When Cd2MnUO6 in C2/c, No. 15 is calculated with r2SCAN+U, the density is 7.17 g/cc and the formation energy ΔE_cp relative to the most competing phases is 27 meV/atom. We ran DFT (PBEsol) on MoB3P5 in P3m1, No. 156 (compare: mixture) and found that its band gap calculated with the PBEsol functional is 0.52 eV. When MgGaSe2Br in P-3m1, No. 164 is calculated with DD-r2SCANH with spin-orbit coupling, the calculated bandgap is 2.16 eV. We ran PBEsol+DMFT at 600 K, paramagnetic on 4H-BaMnO3 and found that its maximum DMFT instantaneous local moment √⟨m_z²⟩ is 3.15 μB, its largest long-lived local moment of the paramagnet along a single axis from dynamical mean-field theory is 2.9 μB and its E_g (DMFT, paramagnetic) is 1.8 eV. We ran PBE+U on Cd2Mn3O8 in C2/m and found that its magnetic moment per atom is 0.69 μB/atom. When LuBiO2I2 in P4mm, No. 99 is calculated with r2SCAN meta-GGA, the r2SCAN electronic dielectric constant is 5.75. We ran r2SCAN meta-GGA on KInAt4 in Pnna, No. 52 and found that its magnetic moment per atom is 0.00 μB/atom. We ran r2SCAN+U on Sr4FeO5 in Pmmn and found that its density is 5.03 g/cc. We ran rev-vdW-DF2 on Hf2Os3Sb2 in R3m and found that its magnetic moment per atom is 0.00 μB/atom. When VNiSi in Pnma (no spin) is calculated with r2SCAN meta-GGA, the average volume per atom is 12.0 Å^3/atom. When Li3ScBr4Cl2 in C2, No. 5 is calculated with r2SCAN meta-GGA, the E_f is -1.96 eV per atom. When Rb3Sn2HO3 in P-3m1, No. 164 is calculated with vdW-DF3-opt2, the density is 3.91 g/cc and the formation energy ΔE_cp relative to the most competing phases is 121 meV/atom. We ran r2SCAN meta-GGA on Hf3Ti2Ni4Ir11 in P4/mmm, No. 123 and found that its magnetic moment per atom is 0.00 μB/atom. We ran r2SCAN+U on BiCrO3 in R3c, No. 161 and found that its E_AFM − E_FM at the same geometry is -20.8 meV per magnetic atom, its Δ(E_↑↓ − E_↑↑) per 1% increase in cell volume is 1.70 meV per magnetic atom, its volume change on going from antiparallel to parallel spin order is 0.33 %, its ratio of magnetic moment magnitudes, parallel to antiparallel spin order is 1.01, its fraction of the energy advantage of antiparallel over parallel spins lost on a 1% increase in volume is 8.2 % and its energy of the ferromagnetic state relative to the antiferromagnetic state at the same geometry is 21 meV per magnetic atom. We ran r2SCAN+U fit to orders, Monte Carlo on NiMnO2 in R-3m, No. 166 and found that its Néel point from a spin-model fit to magnetic orders is 278 K. We ran HSE06 hybrid DFT on inverse perovskite LiSrF3 and found that its calculated minimum direct energy gap is 9.57 eV. We ran r2SCAN+U on NiMoO3 in P-1, No. 2 and found that its calculated minimum direct energy gap is 1.63 eV. When Gd3O4F in R-3m, No. 166 is calculated with r2SCAN meta-GGA, the maximum local magnetic moment is 6.85 μB, the magnetization is 0.00 T and the energy gain of the FM state over the most stable alternative spin configuration is -3 meV per magnetic atom. When K2Sr2CuO2F4 in I4/mmm, No. 139 is calculated with r2SCAN meta-GGA, the density is 4.01 g/cc, the formation energy ΔE_cp relative to the most competing phases is 75 meV/atom and the cohesive energy is 4.52 eV per atom. We ran r2SCAN meta-GGA on Ni2Be9B in R3m, No. 160 and found that its density is 3.70 g/cc, its formation energy ΔE_cp relative to the most competing phases is 170 meV/atom, its cohesive energy is 4.21 eV per atom and its DOS at E_F is 0.15 per eV per atom. Measurements on RbMnF4 (P21/c) find a volume of 15.33 Å³/atom (293 K, diffraction). When RbMnF4 in I4/mcm is calculated with DFT (PBE), the average volume per atom is 18.6 Å^3/atom. Experimentally, CdIn2Te4 (I-4) has a band gap of 1.15 eV (indirect). We ran HSE06 with spin-orbit coupling on defect chalcopyrite CdIn2Te4 in I-4, No. 82 and found that its HSE06 band-gap energy (SOC included) is 1.44 eV, its HSE06 valence-band split-off energy is 0.914 eV, its VBM spin splitting (HSE06) is 2 meV, its VBM Rashba splitting coefficient calculated with HSE06 is 0.23 eV Å, its CBM spin splitting (HSE06) is 2 meV and its Rashba parameter at the conduction band minimum (HSE06) is 0.25 eV Å. Measurements on AgFeO2 (R-3m) find a volume of 12.39 Å³/atom (diffraction). When hexagonal delafossite AgFeO2 is calculated with r2SCAN+U, the average volume per atom is 12.5 Å^3/atom. We ran r2SCAN meta-GGA on CsRbMgGe4 in F-43m, No. 216 and found that its E_f is -0.20 eV per atom.